First-principles data

Crystal	Space group	Method	Result	observed
Ba3O9Sc4	I4/mmm	r2SCAN	shear modulus 52 GPa; Young's modulus (Y) 131 GPa	-
As4Ba3In2	C2/c	r2SCAN	density 5.32 g/cm^3; energy relative to the most stable decomposition products -28 meV per atom; cohesive energy per atom 3.57 eV/atom	-
CrO3Te	Pnma	r2SCAN+U	calculated minimum vertical gap between the valence and conduction bands 2.08 eV	-
La2Ni12Zn2Al3	R32	r2SCAN	formation energy -0.4 eV/atom	-
LaNaO6Tc2	Pmc2_1	r2SCAN+rVV10	density 6.32 g/cm^3; energy relative to the most stable decomposition products -36 meV per atom; cohesive energy per atom 5.92 eV/atom	-
As2Mn2Na2O9	Cm	r2SCAN+U	formation energy -1.7 eV/atom	-
Cu2LuO4Sc	P-3m1	r2SCANh	calculated band-gap energy 3.5 eV	-
AgCFKO3	Ima2	r2SCAN	density 3.70 g/cm^3; energy relative to the most stable decomposition products -29 meV per atom; cohesive energy per atom 4.49 eV/atom	-
Ba2O10RbTa3	Amm2	r2SCAN	density 7.61 g/cm^3; cohesive energy per atom 6.71 eV/atom	-
NaAlMo2O8	C2/c	r2SCAN	magnetization M 0.0 Bohr magnetons per atom	-
As3Ba4	I-43d	r2SCAN+rVV10	formation energy -1.3 eV/atom	-
Cl4MnZn	Cmcm	r2SCAN+U+rVV10	density 3.21 g/cm^3; energy relative to the most stable decomposition products 25 meV per atom	-
bismuth monobromide	C2/m	r2SCAN+rVV10	density 6.90 g/cm^3; energy relative to the most stable decomposition products 17 meV per atom; cohesive energy per atom 2.54 eV/atom	-
As2CoNi	P-3m1	r2SCAN	density 8.07 g/cm^3; cohesive energy per atom 4.00 eV/atom	-
Ca2F7Lu	Cmme	r2SCAN	density 4.94 g/cm^3; energy relative to the most stable decomposition products 66 meV per atom; cohesive energy per atom 5.70 eV/atom	-
BiBO	C2	HSE06	calculated minimum vertical gap between the valence and conduction bands 5.84 eV	-
Br4ISi2	P-1	r2SCAN+D4	magnetization M 0.0 Bohr magnetons per atom	-
Fe2O6Re	P4_2/mnm	a study of an altermagnet's splitting in HSE06 (with r2SCAN's k-mesh correction)	HSE06-calculated average altermagnetic (AM) splitting of opposite-spin bands 0.119 eV	-
CrMg2O6Ru	R3	r2SCAN+U	density 4.82 g/cm^3; energy relative to the most stable decomposition products 12 meV per atom	-
A15 IrMo3	-	PBE	density 12.84 g/cm^3; energy relative to the most stable decomposition products 68 meV per atom; cohesive energy per atom 6.67 eV/atom; electronic density of states at the Fermi level N(EF) 1.27 per eV per atom	-
Ge2As2Te	Cmc21	r2SCAN+rVV10	volume per atom 26 Å³/atom	-
rubidium iodide	P6_3/mmc	r2SCAN+rVV10	volume per atom 49 Å³/atom	RbI (Fm-3m): volume 49.47 Å³/atom (diffraction)
potassium triborate	C2/c	r2SCAN+rVV10	density 2.49 g/cm^3; energy relative to the most stable decomposition products 33 meV per atom; cohesive energy per atom 6.38 eV/atom	-
CdB2O4	C2/c	r2SCAN+rVV10	shear modulus 33 GPa; Young's modulus (Y) 90 GPa	-